{"compound": "Nb4Rh5Ga", "space_group": "Pmmm", "method": "r2SCAN", "Nb 4d electron count per atom (filled states)": 4.1, "occupied Nb 4d band center relative to the Fermi level [eV]": -2.59, "Rh 4d electron count per atom (filled states)": 8.2, "occupied Rh 4d band center relative to the Fermi level [eV]": -3.01, "Ga 4s electron count per atom (filled states)": 1.1, "occupied Ga 4s band center relative to the Fermi level [eV]": -7.29}
{"compound": "zinc-blende magnesium selenide", "method": "r²SCAN+rVV10", "m*_DOS (electrons) [m₀]": 0.22, "electron effective density of states (Nc) at 300 K [cm⁻³]": 2.5e+18, "energy difference between the first and second conduction bands [eV]": 4.31, "effective hole mass [m₀]": 1.3, "density of states effective mass of holes [m₀]": 4.9, "VB effective density of states at 300 K [cm⁻³]": 2.7e+20}
{"compound": "La2ZnTi3O10", "space_group": "I-4m2", "method": "r2SCAN", "m*_DOS (electrons) [m₀]": 1.2, "electron effective density of states (Nc) at 300 K [cm⁻³]": 3.4e+19, "energy difference between the first and second conduction bands [eV]": 0.20, "effective hole mass [m₀]": 2.5, "density of states effective mass of holes [m₀]": 4.4, "VB effective density of states at 300 K [cm⁻³]": 2.3e+20}
{"compound": "Y3Zn", "space_group": "Cmcm", "method": "r2SCAN", "ρλ along the worst axis [×10⁻¹⁶ Ω m²]": 71.4}
{"compound": "Na2PdP", "space_group": "Cmcm", "method": "r2SCAN", "mean Bader atomic volume of sodium [Å^3]": 9.9, "mean Bader atomic volume of palladium [Å^3]": 27.7, "mean Bader atomic volume of phosphorus [Å^3]": 33.6}
{"compound": "LiAg2ScF6", "space_group": "P2_1/c", "method": "r²SCAN shifted to the HSE06 gap", "long-wavelength refractive index": 1.62, "ion-clamped dielectric constant": 2.62, "refractive index at 589 nm": 1.63, "optical anisotropy Δn in the long-wavelength limit": 0.003, "Δn at 589 nm": 0.003, "νd": 60}
{"compound": "Li15Au4", "space_group": "I-43d", "method": "r2SCAN", "mean Bader atomic volume of lithium [Å^3]": 4.0, "mean Bader atomic volume of gold [Å^3]": 63.0}
{"compound": "ordered YCu2Ga0.5Al1.5", "space_group": "P-4m2", "method": "r2SCAN", "EFG Vzz (Y) [×10²¹ V/m²]": 3.04, "asymmetry parameter η of the Y EFG tensor": 0.40, "EFG Vzz (Ga) [×10²¹ V/m²]": -1.95, "asymmetry parameter η of the Ga EFG tensor": 0.00, "unsigned quadrupole coupling constant (QCC) of Ga [MHz]": 8.06, "highest NQR transition frequency for Ga [MHz]": 4.03}
{"compound": "AgPd3Cl8", "space_group": "C2/m", "method": "r²SCAN+rVV10", "enthalpy of formation [eV per atom]": -0.64}
{"compound": "Sr3Ni4Zn2", "space_group": "C2/m", "method": "r2SCAN", "bulk modulus K [GPa]": 51}
{"compound": "SnP2S6", "space_group": "R3", "method": "HSE06", "computed energy gap [eV]": 2.16, "lab value": "band gap 2.3 eV (layered rhombohedral R3, single crystal, UV-Vis-NIR transmission)"}
{"compound": "Ir2AuSi4", "space_group": "R-3m", "method": "r2SCAN", "Ir 5d PDOS at EF (states/eV/Ir atom)": 0.29, "Au 5d PDOS at EF (states/eV/Au atom)": 0.10, "Si 3p PDOS at EF (states/eV/Si atom)": 0.32}
{"compound": "ZrGeAs", "space_group": "P4/nmm", "method": "r2SCAN", "interband contribution to ε2 at 0.5 eV": 27, "interband contribution to ε2 at 0.75 eV": 24, "interband contribution to ε2 at 1 eV": 17, "interband contribution to ε2 at 1.25 eV": 13, "interband contribution to ε2 at 1.5 eV": 11, "interband contribution to ε2 at 2 eV": 15}
{"compound": "TlHoGeBr6", "space_group": "P312", "method": "r²SCAN+rVV10", "m*_DOS (electrons) [m₀]": 4.3, "electron effective density of states (Nc) at 300 K [cm⁻³]": 2.2e+20, "energy difference between the first and second conduction bands [eV]": 0.11, "effective hole mass [m₀]": 1.7, "density of states effective mass of holes [m₀]": 1.7, "VB effective density of states at 300 K [cm⁻³]": 5.5e+19}
{"compound": "NaTl2VCl6", "space_group": "C2/m", "method": "r²SCAN+U+rVV10 shifted to the HSE06 gap", "direct absorption edge (α = 1 μm⁻¹) [eV]": 3.85, "computed offset of the absorption onset above the band gap [eV]": 0.97, "direct absorption edge (α = 10 μm⁻¹) [eV]": 4.18, "α_direct at λ = 589 nm [per μm]": 0.00, "η_max of an ideal 0.5 μm thick solar cell (direct transitions only) [%]": 0.5}
{"compound": "Ca2Pt2GaGe3", "space_group": "Cm", "method": "r2SCAN", "remark": "metallic, and in good metals electrons carry most of the heat", "bulk-to-shear modulus ratio": 1.94, "P-wave velocity VP [km/s]": 3.70, "vt [km/s]": 2.05, "average speed of sound [km/s]": 2.28, "Debye temperature θD [K]": 254, "theoretical minimum κL [W/m·K]": 0.61}
{"compound": "BaPd2Si4", "space_group": "I4/mmm", "method": "r2SCAN", "mean Bader charge on barium atoms [e]": 1.36, "mean Bader charge on palladium atoms [e]": -0.96, "mean Bader charge on silicon atoms [e]": 0.14}
{"compound": "C14H13NOS", "space_group": "P21", "method": "r²SCAN+rVV10", "EFG Vzz (O) [×10²¹ V/m²]": 20.1, "asymmetry parameter η of the O EFG tensor": 0.98, "unsigned quadrupole coupling constant (QCC) of O [MHz]": 12.5, "highest NQR transition frequency for O [MHz]": 3.31, "EFG Vzz (N) [×10²¹ V/m²]": -6.83, "asymmetry parameter η of the N EFG tensor": 0.24}
{"compound": "Ag2MgScF7", "space_group": "Imm2", "method": "r2SCAN", "linear pressure coefficient of Eg [meV/GPa]": -32.5, "computed band gap volume deformation potential [eV]": 2.27, "computed logarithmic volume derivative of the minimum direct bandgap [eV]": 1.89, "incompressibility K [GPa]": 69.7}
{"compound": "Hf3Ni4Sb2As2", "space_group": "I-42m", "method": "r²SCAN shifted to the HSE06 gap", "ordinary index no at 589 nm (E ⊥ c)": 4.65, "real part of the refractive index for E ∥ c at 589 nm": 4.55}
{"compound": "In3WO7", "space_group": "P1", "method": "r²SCAN+U", "nearest-neighbour W–O distance [Å]": 1.86, "nearest-neighbour In–O distance [Å]": 2.10}
{"compound": "Mn4FeAl5", "space_group": "P4/mmm", "method": "r2SCAN", "modulus of rigidity (G) [GPa]": 73.3, "tensile modulus [GPa]": 178, "Poisson's ratio (μ)": 0.22, "mass density [g/cm3]": 4.99, "incompressibility K [GPa]": 102, "universal elastic anisotropy index": 1.7}
{"compound": "Ni5Pt7", "space_group": "Pmm2", "method": "r2SCAN", "Ni 3d PDOS at EF (states/eV/Ni atom)": 0.58, "Pt 5d PDOS at EF (states/eV/Pt atom)": 0.50}
{"compound": "In4Se", "space_group": "I4/m", "method": "r²SCAN+rVV10", "EFG Vzz (In) [×10²¹ V/m²]": -3.97, "asymmetry parameter η of the In EFG tensor": 0.49, "unsigned quadrupole coupling constant (QCC) of In [MHz]": 74.2, "highest NQR transition frequency for In [MHz]": 12.1, "EFG Vzz (Se) [×10²¹ V/m²]": -0.56, "asymmetry parameter η of the Se EFG tensor": 0.00}